Formula; Space group; Case; Functional; Remark; Result; lab value
alabandite (MnS); -; -; r2SCAN; -; V/N 17 A^3/atom; volume 17.82 Å³/atom (diffraction)
antifluorite K₂O; -; on the r2SCAN structure; RPA; -; formation energy -1.2 eV/atom; formation enthalpy -361.5 kJ/mol (298 K)
ZnSe; -; -; revPBE+D3; without LO-TO splitting; highest phonon wavenumber at q = 0 (without LO–TO splitting) 215 cm^-1; highest zone-centre phonon 205 cm⁻¹ (zinc blende, powder, 300 K, Raman scattering)
rutile MgF2; P42/mnm; -; PBE0; -; formation energy -3.7 eV/atom; formation enthalpy -1124.2 kJ/mol (sellaite, 298.15 K)
Heusler Cu₂MnIn; -; -; PBEsol; -; spin magnetic moment μS on the manganese atom 3.52 Bohr magnetons; -
L21 Ru₂MnGa; -; -; optB88-vdW; -; lattice parameter along the a axis 5.987 angstrom; a = 5.992 Å (L21, 298 K)
rhombohedral Sb; R-3m; -; r2SCAN+D4; -; "rigidity modulus μ of the isotropic aggregate 27.9 GPa; aggregate Young's modulus 67.5 GPa; orientation-averaged Poisson's ratio 0.207; C11 102 GPa; C12 25.4 GPa; C13 21.9 GPa"; shear modulus 19 GPa, Young's modulus 78 GPa (rhombohedral), Poisson's ratio 0.33 (rhombohedral, polycrystal, derived from measured elastic moduli), C11 101.3 GPa (single crystal, 295 K), C12 34.5 GPa (single crystal, 295 K), C13 26.13 GPa (single crystal, 298 K)
K₂ReH₉; P-62m, #189; -; HSE06; -; V/N 12 A^3/atom; volume 12.23 Å³/atom (diffraction)